Crystal; Symmetry; Case; Theory; Remark; Result; experimental value
Cu2MoSe4; P-42m; -; r2SCAN+rVV10; -; "lattice parameter a 5.507 Å; cell parameter along the c axis 5.485 Å; theoretical density 5.381 g/cm³; mean nearest-neighbour distance 2.375 Å; mean interlayer d-spacing 5.485 Å"; -
BaNi2Si; P6_3/mmc, #194; -; r2SCAN+rVV10; -; formation energy from the elements -0.44 eV atom⁻¹; -
ZrSiO4; I4_1/amd, #141; W_{Zr} defect, 1-in-8 replacement; BLYP; -; "M_tot per cell 1.999 Bohr magnetons; largest single-site spin moment (m_max) 1.603 Bohr magnetons"; -
Co2AgCu2Al5(010) surface; Cm, #8; 4.0 Å thick film; HSE12s; doubtful: it includes the strain energy of another functional's geometry; γ_surf 1.45 J/m²; -
AgCu2Al4(10-11) surface; R-3m, #166; 12.0 Å thick film; r²SCAN; -; work function Φ 4.29 eV; -
Co3Si(001) surface; Cmcm, #63; 10.9 Å thick film; PBEsol; -; work function Φ 4.97 eV; -
Sc3Ir2Sn; P4/mmm; neutral O interstitial, 24-atom cell, from the pure elements; optPBE-vdW; doubtful: it includes the strain energy of another functional's geometry; E_form -3.42 eV; -
CaIrFeGe2; I-4m2; (100) surface, 6.1 Å film; PET-OMat-S (machine-learned potential); -; γ_surf 1.33 J/m²; -
W2SSe3; Imm2, #44; neutral W_{i} defect, relative to the pure elements, supercell of 24 atoms; MACE-MPA-0 (machine-learned potential); doubtful: it includes the strain energy of another functional's geometry; E_form 3.58 eV; -
RbKPtTe2; Imm2, #44; -; mBJ; doubtful; electron effective mass m* 0.52 m_0; -
MgRhNiIn; F-43m, #216; -; r²SCAN; -; formation energy from the elements -0.38 eV atom⁻¹; -
TaWV2S8; P3m1, #156; neutral v_{S} defect (site 4 of 8), calculated in a cell of 36 atoms; rev-vdW-DF2; -; "mean radial shift ⟨Δr⟩ of the defect's first neighbours (negative if inward) -0.015 Å; maximum host-atom displacement 0.024 Å"; -
Sc3Ga2N5(010) surface; Immm, #71; 6.7 Å thick film; HISS; -; electron affinity 2.30 eV; -
SrZn2Ge2; P4/nmm; (100) surface, 8.7 Å film; r2SCAN+SOC; -; γ_surf 0.80 J/m²; -
YZrP2; R-3m, #166; neutral Zr_{i} defect, relative to the pure elements, supercell of 28 atoms; r²SCAN; -; E_form 5.23 eV; -
Hf2PtSi2; P4/mbm, #127; -; PET-OMat-S (machine-learned potential); without LO-TO splitting; maximum zone-center phonon frequency (no LO-TO splitting) 455 cm-1; -
Si2GeO6; Ima2; -; MACE-MPA-0 (machine-learned potential); -; mean atomic volume 14.3 A^3/atom; -
CdI2-type CaI2; P-3m1, #164; 2D slab, number of layers: 1; evGW0@r2SCAN; -; calculated minimum vertical band gap 8.494 eV; -
RbHoS2(11-20) surface; R-3m, #166; 4.0 Å thick film; PBEsol; not the ground state; magnetic moment per atom 1.00 μ_B/atom; -
Tm; -; (001) slab, about 8 Å thick, with zirconium in place of the outermost thulium; PBEsol+U; -; largest single-site spin moment (m_max) 1.300 Bohr magnetons; -
Ta4WC2N3; P3m1, #156; neutral V_{Ta} defect (site 2 of 4), calculated in a cell of 40 atoms; r²SCAN; -; "mean radial shift ⟨Δr⟩ of the defect's first neighbours (negative if inward) 0.100 Å; maximum host-atom displacement 0.154 Å"; -
kusachiite (Bi2CuO4); -; -; BEEF-vdW; not the ground state; largest single-site spin moment (m_max) 0.539 Bohr magnetons; ordered moment 0.85 μB (for Cu, by neutron diffraction)
Mn6BGe2; P31m, #157; -; r²SCAN; -; "density of electronic states g(E) within roughly 0.4 eV on either side of the Fermi level 0.479 states/eV per atom; electron spin polarization in an energy window around EF -34.38 %; largest single-site spin moment (m_max) 3.402 Bohr magnetons"; -
NbCrB8; C2/m, #12; -; PBEsol; -; "density of electronic states g(E) within roughly 0.4 eV on either side of the Fermi level 0.226 states/eV per atom; Voigt–Reuss–Hill shear modulus 219.1 GPa; Young's modulus E in the Hill approximation 516.2 GPa; max. Γ phonon freq. (computed cell) 932.2 cm-1; enthalpy of mixing ΔH_mix from the Immm end members CrB4 and NbB4 53.54 meV atom⁻¹; polycrystalline Poisson's ratio ν (Hill average) 0.178"; -